crystal, space group, system, functional, remark, result, experimental value
HfSiO4, F-43m, -, RPBE, -, mean electron effective mass 0.51 m_e, -
Sc3GaO6, R32, R32 order with 38% unlike pairs, GGA-PBE, -, density 4.339 g/cm³; mean distance to the nearest neighbour 2.035 Å; lattice constant a 5.293 Å; lattice constant c 28.45 Å, -
TaCu, C2/m, -, GGA-PBEsol, -, shortest distance from Ta to its first shell of neighbours 2.509 Å; longest distance from Ta to its first shell of neighbours 3.087 Å, -
rock-salt TiN, -, +2.25% biaxial strain in the (001) plane, GFN1-xTB (tight binding), without LO-TO splitting, highest zone-center phonon frequency 334 cm-1, -
Co3Pd2Ni3, Pm, -, MACE-MPA-0 (machine-learned potential), -, formation energy 0.08 eV/atom, -
ScAs, P63/mmc, started as wurtzite, GGA-PBEsol, -, calculated band gap 0.00 eV, "ScAs (Fm-3m): band gap 0 eV (metallic, no gap)"
Pb2LaNbO6, Pmm2, -3% uniaxial strain along [001], r²SCAN, -, volume 17.2 Å³/atom, -
InScN2, P3m1, at 3 GPa, GGA-PBEsol, without LO-TO splitting, highest zone-center phonon frequency 570 cm-1, -
MgZnO2, Pmn2_1, -2.4% uniaxial strain along [001], HSE, -, calculated smallest direct gap 3.400 eV, "MgZnO2 (alloy, P63mc): band gap 4.5 eV (film)"
GeOS, P4/nmm, -, r2SCAN+rVV10, -, formation energy -0.42 eV/atom, -
RuIr2Co2, I4/mmm, -, GGA-PBEsol, -, density of states within about 0.2 eV of the Fermi level 1.110 states/eV per atom; spin polarisation near the Fermi level -17.76 %; largest spin moment on one atom 1.524 μB, -
CoCrF5, Cmcm, -, PBE+U, -, largest spin moment on one atom 2.920 μB, -
ZrTi7N8, C2/m, -0.5% biaxial strain in the (001) plane, GGA-PBEsol, -, longest distance from Zr to its first shell of neighbours 2.184 Å; strain normal to the (001) plane 0.365 %, -
Zr5C2N3, C2/m, +1.5% uniaxial strain along [100], GGA-PBEsol, -, volume 12.3 Å³/atom, -
LuF3, P-3m1, +3% shear strain between [1-100] and [11-20], GGA-PBEsol, -, calculated band gap 6.49 eV, -
BN, Fmm2, "+2.4% biaxial strain in the (010) plane, other dimensions held", r2SCAN+rVV10, -, "energy relative to the unstrained cell 33.48 meV/atom; mean in-plane stress, positive in tension 24.11 GPa", -